Q: What does DFT-PBEsol give for Mg5S4Se (Cm)?
A: The effective mass of electrons is 0.24 m_e.

Q: What does HSE06@PBE give for Sr2HfSnO6 (P4/m) (pressurized to 4 GPa)?
A: The calculated minimum direct band gap is 6.000 eV.

Task: estimate the PET-OMat-S (machine-learned potential) result for InGaAlP3 (P3m1) (remark: without LO-TO splitting).
Answer: highest optical phonon frequency at Γ 423 cm⁻¹

Q: What does PET-OMat-S (machine-learned potential) give for WTi2SiO8 (Pm)?
A: The volume is 10.4 Å³ per atom.

Task: estimate the hybrid DFT (HSE06) result for CuAu-type InGaAs2.
Answer: calculated band gap 0.71 eV
As measured, Ga0.5In0.5As (alloy, F-43m) has a band gap of 0.81 eV.

Q: What does MACE-MPA-0 (machine-learned potential) give for Ti12In2SnSi (P-6m2)?
A: The lowest optical-branch frequency at the BZ center (negative for an imaginary mode) is 78.04 cm⁻¹.

Q: What does MACE-MPA-0 (machine-learned potential) give for CoCu (P-6m2)?
A: The elastic stiffness coefficient c44 is 46.98 GPa, the polycrystalline Poisson's ratio ν (Hill average) is 0.337, the polycrystalline longitudinal sound velocity is 5.210 km s⁻¹, the transverse sound velocity vt of the polycrystalline aggregate is 2.581 km s⁻¹ and the Debye temperature from elastic wave velocities is 382.8 K.

Task: estimate the DFT-PBEsol result for Hf7Nb2 (P-6m2).
Answer: DOS near EF (about ±0.2 eV) 1.012 states/eV per atom

Q: What does SevenNet-0 (machine-learned potential) give for monoclinic LaTaO4 (P2_1/c)?
A: The volume is 14.0 Å³ per atom.
In the lab, it shows a volume of 13.63 Å³/atom (diffraction).

Q: What does DFT-PBE give for Mn3FeP4 (Pm)?
A: The DOS near EF (about ±0.2 eV) is 0.605 states/eV per atom, the DOS spin polarization near EF is -51.90 % and the maximum spin magnetic moment on a single atom is 1.494 μB.

Task: estimate the DFT-PBE result for Fe3CdSn (R3m).
Answer: ΔEf 0.15 eV atom⁻¹

Task: estimate the DFT-PBE result for Heusler FeCo2Ge (pressurized to 2.5 GPa).
Answer: net magnetic moment μ 1.38 μB per atom
When FeCo2Ge (Fm-3m) at ambient pressure is measured, the saturation moment per atom is 1.39 μB (at 4.2 or 5 K).

Q: What does MACE-MPA-0 (machine-learned potential) give for RuPdNi2Ge4 (Pm)?
A: The volume is 14.9 Å³ per atom.

Task: estimate the MACE-MPA-0 (machine-learned potential) result for RbZn2AsSe (I-4m2) (remark: without LO-TO splitting).
Answer: highest optical phonon frequency at Γ 192 cm⁻¹

Q: What does DFT-PBEsol give for Mo6NiS8 (R-3)?
A: The volume is 17.0 Å³ per atom.

Q: What does DFT (r2SCAN) give for MnTe (P6_3/mmc) ((0001) biaxial strain, ε∥ = +2%, ε⊥ = 0)?
A: The net magnetic moment μ is 0.00 μB per atom.